Simulation summary

SmNiBi<sub>2</sub> in P2<sub>1</sub>/m, monoclinic by r²SCAN → volume per atom 25 Å3/atom
NiGaSb in R-3m, rhombohedral by r²SCAN → volume per atom 18 Å3/atom
AcThB<sub>2</sub>C<sub>2</sub> in P2/m, monoclinic by r²SCAN → volume per atom 17 Å3/atom
CrB-type SrGe in Cmcm by GGA-PBE → volume per atom 29 Å3/atom; vs experiment: volume = 28.46 Å³/atom (diffraction)
BiSbBr<sub>6</sub> in R3, rhombohedral by HSE06+D3 → volume per atom 33 Å3/atom
ThSi2 in P6/mmm by r²SCAN+rVV10 → volume per atom 20 Å3/atom; vs experiment: volume = 20.38 Å³/atom (diffraction)
Nb<sub>2</sub>TcRhAs<sub>2</sub> in P-4m2, tetragonal by r²SCAN → volume per atom 18 Å3/atom
matlockite-type BaClF in P4/nmm by r²SCAN → volume per atom 23 Å3/atom; vs experiment: volume = 23.56 Å³/atom (diffraction)
Ra<sub>2</sub>Sc<sub>2</sub>O<sub>5</sub> in Ima2, orthorhombic by r²SCAN → volume per atom 17 Å3/atom
BaMg<sub>2</sub>Si<sub>2</sub> in I4/mmm, tetragonal by GGA-PBE → volume per atom 24 Å3/atom; vs experiment: volume = 23.98 Å³/atom (diffraction)
rock-salt CrN by HSE06 → volume per atom 9 Å3/atom; vs experiment: volume = 8.92 Å³/atom (diffraction)
Na₃TbCl₆ in #163 by r²SCAN → volume per atom 25 Å3/atom
La<sub>2</sub>PCl<sub>2</sub> in R-3m, rhombohedral by vdW-DF3-opt2 → volume per atom 28 Å3/atom
B2 YIn in Pm-3m by GGA-PBE → volume per atom 27 Å3/atom; vs experiment: volume = 27.65 Å³/atom (diffraction)
Ac<sub>2</sub>Ir<sub>5</sub>B<sub>4</sub> in Fmmm, orthorhombic by GGA-PBE → volume per atom 15 Å3/atom
TlBiO<sub>2</sub> in P2<sub>1</sub>/m, monoclinic by r²SCAN+rVV10 → volume per atom 21 Å3/atom
ErYRu<sub>2</sub> in Fm-3m, cubic by r²SCAN → volume per atom 19 Å3/atom
Ca<sub>2</sub>ZnO<sub>2</sub>Br<sub>2</sub> in I4/mmm, tetragonal by r²SCAN+rVV10 → volume per atom 18 Å3/atom
Cs<sub>3</sub>InI<sub>4</sub> in R3m, rhombohedral, spin-unpolarized by r²SCAN+rVV10 → volume per atom 45 Å3/atom
VW<sub>2</sub>B<sub>4</sub> in Immm, orthorhombic by r²SCAN → volume per atom 9 Å3/atom
ThZn<sub>2</sub> in P6/mmm, hexagonal by GGA-PBE → volume per atom 22 Å3/atom; vs experiment: volume = 21.71 Å³/atom (diffraction)
NaLiCaI4 in P2/m by GGA-PBE → volume per atom 37 Å3/atom
ScInO<sub>3</sub> in R-3, rhombohedral by r²SCAN → volume per atom 12 Å3/atom
ErCu₂Si₂ in #139 by r²SCAN → volume per atom 15 Å3/atom
RbBi<sub>2</sub>F<sub>7</sub> in P-42<sub>1</sub>m, tetragonal, spin-unpolarized by r²SCAN → volume per atom 18 Å3/atom
Cs2Pd3PtSb4 in P2 by r²SCAN+rVV10 → volume per atom 30 Å3/atom
RbBa<sub>2</sub>PdH<sub>5</sub> in I4/mcm, tetragonal by r²SCAN → volume per atom 19 Å3/atom
Zr<sub>3</sub>Ni<sub>3</sub>CuSn<sub>3</sub> in P3m1, trigonal by r²SCAN → volume per atom 18 Å3/atom
ZnAl in R-3m, rhombohedral by r²SCAN → volume per atom 15 Å3/atom
Yb<sub>3</sub>Ag<sub>2</sub>Te<sub>4</sub> in F-43m, cubic by r²SCAN+rVV10 → volume per atom 28 Å3/atom
spinel MgSc<sub>2</sub>Se<sub>4</sub> in Fd-3m, cubic by r²SCAN+rVV10 → volume per atom 25 Å3/atom
cubic Laves phase PrMg<sub>2</sub> by r²SCAN → volume per atom 27 Å3/atom; vs experiment: volume = 27.33 Å³/atom (diffraction)